DFT results

At the HSE level, Cu3FeS4 in P-43m shows a volume of 19.8 Å³/atom.
At the GGA-PBEsol level, tetragonal BaMoO4 shows a volume of 16.4 Å³/atom. In experiments on it, the volume is 16.67 Å³/atom (298 K, diffraction).
According to HSE, Na2SrSe2 in P-3m1, #164 has a volume of 27.8 Å³/atom.
According to BLYP, ReGaSi in P4/nmm, #129 has a volume of 14.7 Å³/atom.